DFT results

1. IrRuSb4C6O6F26 (space group P1): DFT-HSE06 calculated Eg (direct) 2.35 eV
2. InZr4C2Sb (space group P-6m2): DFT-r2SCAN volume 18.2 Å³ per atom
3. Sn2HfF8 (space group C2/m), (201)-oriented surface: r2SCAN+rVV10 specific surface energy 0.22 J/m^2
4. Al7CuSr2 (space group I4/mmm): DFT-r2SCAN heat of formation -0.29 eV/atom
5. Cd5Ag4Ba2 (space group Fmmm): DFT-r2SCAN heat of formation -0.23 eV/atom
6. WNb2B2 (space group P4/mbm): DFT-r2SCAN volume 12.3 Å³ per atom
7. V2In (space group P4/nmm): DFT-r2SCAN crystallographic density Dx 7.12 g/cc, formation energy with respect to competing phases 96 meV atom⁻¹, energy of cohesion 3.87 eV/atom, density of states at the Fermi energy 0.57 per eV per atom
8. La8MgHf15Ir16 (space group P-4m2): DFT-r2SCAN volume 22.3 Å³ per atom
9. CdInON (space group Pca21): DFT-HSE06 calculated Eg 0.68 eV
10. ZnSiAsP (space group I212121): r2SCANh magnetic moment 0.00 μB/atom
11. Ga5Ge (space group Cmmm), (221) surface: DFT-r2SCAN WF 4.26 eV
12. Mn2YGeC (space group Cmcm), (112)-oriented surface: DFT-r2SCAN specific surface energy 1.36 J/m^2
13. AlNi6V (space group P63/mmc): DFT-r2SCAN average formation energy E_f for a vacancy set 1.88 eV
14. BeCdS2 (space group Pna21): DFT-HSE06 heat of formation -0.95 eV/atom
15. RhSmSr3O6 (space group R-3c): DD-r2SCANH (remark: 4f levels left out) calculated Eg 4.75 eV
16. CuGa15Bi8P8 (space group C2), (021) surface: r2SCAN+rVV10 specific surface energy 0.78 J/m^2
17. In2Si2O7 (space group C2/m): derived from a search for surface states (r2SCAN) bulk bandgap retention at the surface with a semilocal functional 83 %
18. HfBa2O4 (space group I4/mmm): r2SCAN+rVV10 modulus of elasticity in shear 63 GPa, Young's modulus (Y) 162 GPa
19. A15 SnZr3, (100)-oriented surface: DFT-r2SCAN WF 3.59 eV
20. MgBa2B6O12 (space group R-3): r2SCAN+rVV10 volume 11.2 Å³ per atom; vs experiment: volume 11.57 Å³/atom (293 K, diffraction)
21. rock-salt SnAs (space group Fm-3m): DFT-r2SCAN (remark: with spin-orbit coupling) formation energy with respect to competing phases 33 meV atom⁻¹
22. ZnIr2Ta (space group I4/mmm): DFT-r2SCAN bulk modulus B 275 GPa
23. AgTa8 (space group I4/mmm): DFT-r2SCAN heat of formation 0.08 eV/atom
24. Au2Pd5Th (space group I4/mmm): DFT-r2SCAN modulus of elasticity in shear 45 GPa, Young's modulus (Y) 124 GPa
25. Hf2B3 (space group Cmcm): DFT (LDA) crystallographic density Dx 12.16 g/cc, formation energy with respect to competing phases 22 meV atom⁻¹, density of states at the Fermi energy 0.32 per eV per atom
26. PtSe2 (space group R-3m), neutral Se vacancy: DFT-r2SCAN M_tot(with vacancy) − M_tot(pristine) 0.00 μB
27. Ni3Dy2Si5 (space group Ibam), (101)-oriented surface, no spin: DFT-r2SCAN specific surface energy 1.51 J/m^2
28. W2V2TaSi10 (space group I4/mmm), (110)-oriented surface: learned potential, on a structure that it relaxed and DFT didn't E_ads(H) from an ML potential on its own relaxed geometry without DFT relaxation -0.32 eV, E_ads(S) from an ML potential on its own relaxed geometry without DFT relaxation -2.37 eV, E_ads(H) − E_ads(S) from an MLIP (MLIP-relaxed structure, no DFT relaxation) 2.06 eV
29. NbBi24As7S48 (space group P1): r2SCAN+rVV10 heat of formation -0.36 eV/atom
30. α-Al2O3 (space group R-3c): DFT-HSE06 calculated Eg (direct) 7.83 eV; vs experiment: band gap 8.86 eV (sapphire, perpendicular orientation)
31. defect chalcopyrite Ga2ZnTe4, (102)-oriented surface: HSE06, as a correction to r2SCAN+rVV10 ionisation potential at the HSE06 level 5.58 eV, HSE06 electron affinity of the most stable surface 3.93 eV
32. W2ScAgO8 (space group P2/c): an optimally tuned hybrid (PBE-based) short-range HFX fraction αSR (tuned) 38.9 %, Wannier function spread (tuning orbital) 0.83 Å²